Computed values

When Be1 Br1 Cl3 Cu2 (Cm) is calculated with DSH, the calculated bandgap energy is 5.99 eV. We ran DFT (PBEsol) on Al5 As5 Ga1 P1 (P3m1) (-2.4% biaxial strain in the (0001) plane) and found that its low-frequency dielectric constant is 11.7. We ran hybrid DFT (HSE06) on Mg3Sc3Au2 intermetallic (P-62m) and found that its min. optical phonon freq. at Γ (imag. as negative) is 46.99 cm^-1. We ran hybrid DFT (HSE06) on Ir5In intermetallic (P-62m) and found that its calculated bandgap energy is 0.00 eV. When O7 Si2 Sr1 Zr1 (C2) (-1% biaxial strain in the (001) plane) is calculated with hybrid DFT (HSE06), the calculated Eg^dir is 6.718 eV. We ran PET-OMat-S+D3(BJ) (machine-learned potential) on the tungsten aluminum oxide WAlO4 (C2/m) (-0.5% biaxial strain in the (010) plane) (remark: doubtful) and found that its cell volume per atom is 10.3 Å³/atom. As measured, unstrained WAlO4 (C2/m) has a volume of 9.78 Å³/atom (diffraction). We ran HISS on Al2 Ga3 N3 P2 (R3m) and found that its cell volume per atom is 14.1 Å³/atom. When CrB-type YSi (Cmcm) is calculated with DFT (r2SCAN), the min. optical phonon freq. at Γ (imag. as negative) is 152.4 cm^-1. When the gold oxide Au2O3 (Fdd2) is calculated with PET-OMAD-S (machine-learned potential), the arithmetic mean of the Voigt and Reuss shear moduli is 41.03 GPa, the E_VRH is 107.6 GPa, the isotropic Poisson ratio (VRH) is 0.311, the longitudinal acoustic velocity (polycrystalline average) is 3.640 km s⁻¹, the vt (polycrystal) is 1.907 km s⁻¹ and the Debye temperature from elastic constants is 270.0 K. We ran DFT (PBEsol) on H6 K1 Na1 Rb1 Rh1 (P3m1) and found that its cell volume per atom is 17.0 Å³/atom. When Cd2 Se1 Te2 Zn1 (I-4m2) is calculated with Stillinger-Weber (force field) (remark: without LO-TO splitting), the highest-frequency Γ mode without LO–TO splitting is 266 cm^-1. When AlAsSiS (P3m1) is calculated with PET-MAD-S 1.6+D3(BJ) (machine-learned potential), the cell volume per atom is 22.1 Å³/atom. When Cu2 S1 Se1 Si1 Te1 (P21) is calculated with DFT (r2SCAN), the ΔEf is -0.30 eV/atom. We ran hybrid DFT (HSE06) on the cesium mercury tin sulfide Cs2Hg3Sn2S8 (P-1) and found that its cell parameter a is 6.834 Å, its cell length b is 8.205 Å, its unit cell dimension c is 9.706 Å, its crystallographic density Dx is 4.700 g cm⁻³ and its mean NN distance is 2.551 Å. Measurements on Cs2Hg3Sn2S8 (P-1) find a = 6.803 Å (on the paper's own axes) and a density of 5.207 g/cm³ (triclinic, calculated from X-ray cell). When the calcium platinum hydride Ca2PtH4 (I4/mmm) is calculated with DFT (PBEsol), the min. optical phonon freq. at Γ (imag. as negative) is 124.8 cm^-1. When Rh2AgIn intermetallic (P4/mmm) (on the lattice of Rh2ZnIn) is calculated with HSE03, the min. optical phonon freq. at Γ (imag. as negative) is 160.9 cm^-1. When the lithium lead arsenide LiPbAs (P4/nmm) is calculated with DFT (PBEsol), the min. optical phonon freq. at Γ (imag. as negative) is 45.03 cm^-1. We ran BEEF-vdW on Mn2Co3Al intermetallic (Cmmm) and found that its average DOS within approximately ±0.2 eV of the Fermi level is 0.499 states/eV per atom, its spin polarisation near the Fermi level is 74.18 % and its largest local spin magnetic moment μ_spin is 2.784 μB. We ran DFT (r2SCAN) on Ga5 N3 P2 (R3m) and found that its ΔEf is -0.33 eV/atom. We ran GAM on Bi1 In2 Sb1 (I-42d) and found that its cell volume per atom is 41.1 Å³/atom. We ran EAM (force field) on Ta2CoAl3 intermetallic (R-3m) (remark: doubtful: it relaxed to a cell whose proportions differ from the given one's by over 8%) and found that its bulk modulus K is 126 GPa. When the cadmium zinc tungsten oxide CdZn3W4O16 (P2) is calculated with DFT (PBEsol), the low-frequency dielectric constant is 18.9. When S1 Sr2 Te1 (R3m) (on the lattice of Ba2STe) is calculated with r²SCAN+D3(BJ), the calculated bandgap energy is 2.15 eV. When PdSn2 intermetallic (Fm-3m) is calculated with rSCAN, the ΔEf is -0.33 eV/atom. As measured, PdSn2 (I41/acd) has a formation enthalpy of -150 kJ/mol (at 300 K, by direct drop calorimetry).